First-principles data

4H-ZnS, biaxial ε∥ = +3.6%, (0001) plane by HSE06 → theoretical bandgap energy 3.13 eV [measured: unstrained ZnS (4H, P63mc): band gap 3.85 eV]
ZnTe (space group P42/mnm) by rev-vdW-DF2 → theoretical bandgap energy 1.18 eV [measured: ZnTe (F-43m): band gap 2.26 eV]
TiGeSi2O8 (space group Immm) by HSE06 → theoretical bandgap energy 3.51 eV
BeSrSbH (space group P3m1) by PBEsol+D3(BJ) → theoretical bandgap energy 1.38 eV
InSc2YN4 (space group Pmm2), biaxial ε∥ = +2%, (010) plane by HSE06 → theoretical bandgap energy 1.73 eV
Ga2Al3P2Bi3 (space group R3m) by mTASK → theoretical bandgap energy 0.67 eV
Rb2CdZnF6 (space group Fm-3m) by AM05 → theoretical bandgap energy 3.29 eV
ZnAs2 (space group Pna21), in the unit cell of ZnP2 by HSE06 → theoretical bandgap energy 1.63 eV [measured: unstrained ZnAs2 (monoclinic, P21/c): band gap 1.05 eV (exciton optical spectroscopy)]